[MACE-MPA-0 (machine-learned potential)] ordered Sn0.5Si0.5O2 in I-4m2: average volume per atom = 11.6 Å³/atom
[PBEsol] Ga2InPAs2 in I-4m2: formation enthalpy = -0.27 eV per atom
[MACE-MPA-0 (machine-learned potential)] Ge in Ia-3: average volume per atom = 21.7 Å³/atom [measured: Ge (Fd-3m): volume = 22.64 Å³/atom (298 K, diffraction)]
[LDA] Ga8Se7S in P3m1: hole effective mass (harmonic mean over directions) = 0.206 m₀
[MACE-MPA-0+D3(BJ) (machine-learned potential)] SnGeSi2O8 in Cmm2, +3.6% uniaxial strain along [100]: average volume per atom = 9.6 Å³/atom
[LDA] ordered AlTe0.5Se0.5 in R3m: hole effective mass (harmonic mean over directions) = 0.291 m₀
[revPBE] ordered Mg0.5Zn0.5F2 in Cmmm: average volume per atom = 12.2 Å³/atom
[BKS (force field)] alpha-quartz SiO2 in P3121, -2% biaxial strain in the (0001) plane: average volume per atom = 12.3 Å³/atom [measured: unstrained SiO2 (P3221): volume = 12.55 Å³/atom (diffraction)]
[PET-OMat-S (machine-learned potential)] 2H-aluminum monophosphide, +2% uniaxial strain along [11-20]: average volume per atom = 21.1 Å³/atom
[rVV10] HgSn2ZnO4 in P4/nmm: average DOS within approximately ±0.4 eV of the Fermi level = 0.202 states/eV per atom
[WC] Pb5C3Ge2 in P3m1, at 1.5 GPa: average DOS within approximately ±0.2 eV of the Fermi level = 0.211 states/eV per atom
[MACE-MPA-0 (machine-learned potential)] HfTiMoN3 in I4mm (remark: without LO-TO splitting): highest phonon wavenumber at q = 0 (without LO–TO splitting) = 592 cm-1
[PBE] FeNi5 in P-3m1, +1.2% uniaxial strain along [0001]: net magnetization = 0.95 μ_B/atom
[MACE-MPA-0 (machine-learned potential)] double perovskite MgLa2ZrO6, -0.75% uniaxial strain along [100]: elastic strain energy = 0.446 meV/atom, applied uniaxial stress (σ > 0 for tension) = -1.393 GPa
[PBEsol] ordered Hg0.5Zn0.5Te in P3m1, +0.5% uniaxial strain along [0001]: mean transverse normal strain = -0.135 %
[PBEsol] Ga4Al2P5Sb in Cm, +1.6% biaxial strain in the (010) plane (remark: doubtful): electron effective mass m* = 0.32 m₀